Simulation summary

rhombohedral PtPdSe<sub>2</sub> [R3m] by r2SCAN+rVV10 -> DOS near E<sub>F</sub> (about ±0.2 eV) 0.514 states/eV per atom, average Fermi velocity 6.602 10⁵ m/s
orthorhombic Nb<sub>2</sub>TaN<sub>3</sub> [Immm] by LAK -> DOS near E<sub>F</sub> (about ±0.2 eV) 0.428 states/eV per atom
orthorhombic NiAgW<sub>2</sub> [Pmmm] by DFT (r2SCAN) -> DOS near E<sub>F</sub> (about ±0.2 eV) 0.959 states/eV per atom, average Fermi velocity 3.963 10⁵ m/s
tetragonal ordered Ba<sub>0.5</sub>Ca<sub>0.5</sub>NbO<sub>3</sub> [P4/mmm] by SCAN (remark: doubtful) -> DOS near E<sub>F</sub> (about ±0.2 eV) 0.248 states/eV per atom
monoclinic CdPd<sub>2</sub>Pt [C2/m] by DFT (PBEsol) -> DOS near E<sub>F</sub> (about ±0.2 eV) 0.871 states/eV per atom, average Fermi velocity 3.276 10⁵ m/s
rhombohedral In<sub>2</sub>NP [R3m] by DFT (PBE) -> DOS near E<sub>F</sub> (about ±0.2 eV) 0.119 states/eV per atom
tetragonal Au<sub>2</sub>Mn [I4/mmm], +2.4% biaxial strain parallel to (001), zero out-of-plane strain by optB86b-vdW -> DOS near E<sub>F</sub> (about ±0.2 eV) 0.358 states/eV per atom, average Fermi velocity 7.479 10⁵ m/s, spin polarization ratio near the Fermi energy -11.13 %, maximum spin magnetic moment on a single atom 3.860 μ_B, strain energy 15.34 meV atom⁻¹, avg. in-plane stress (+ = tension) 5.948 GPa; vs expt.: unstrained Au2Mn (I4/mmm): ordered moment = 3.5 μB (for Mn)
Mo, uniaxial [111] strain of +2.4%, laterally clamped by DFT (PBE) -> DOS near E<sub>F</sub> (about ±0.2 eV) 0.638 states/eV per atom, average Fermi velocity 7.713 10⁵ m/s, strain energy 11.07 meV atom⁻¹, applied uniaxial stress (σ > 0 for tension) 8.670 GPa